| compound | space group | theory | remark | result | measured |
|---|---|---|---|---|---|
| Mg2SnGeN4 | Pmn21 | r2SCAN meta-GGA | doubtful: two programs disagree under PBEsol | enthalpy of formation -0.60 eV per atom | - |
| Zr4Ag3AuZn4 | Imm2, no. 44 | SevenNet-0 (machine-learned potential) | - | incompressibility 108 GPa | - |
| YInSe2 | R3m | r2SCAN meta-GGA | - | direction-averaged hole mass m_h (harmonic mean) 0.255 m₀ | - |
| La6Sn2ON | Fm-3m, no. 225 | r2SCAN meta-GGA | - | density of states N(E) averaged over approximately E_F ± 0.4 eV 0.783 states/eV per atom; frequency of the highest optical mode at Γ in the computed cell 345.9 cm-1; enthalpy of mixing ΔH_mix from the Pm-3m end members La3SnO and La3SnN -13.47 meV atom⁻¹ | - |
| WMoSi | Pmmn, no. 59 | DFT (PBEsol) | - | ρ(300 K) 25.5 μΩ-cm | - |
| Ag2Au2SnPbO4 | C2 | r2SCAN meta-GGA | - | shortest O–neighbor distance in the first coordination shell 2.041 Å; maximum first-shell bond length around oxygen 2.327 Å | - |
| rhombohedral BaTiO3 | R3m | DFT (PBEsol) | - | volume per atom 12.7 Å³/atom | volume = 12.84 Å³/atom (diffraction) |
| Cu2Hg2Sc2TeS5 | P1 | HSE06 hybrid DFT | - | volume per atom 24.1 Å³/atom | - |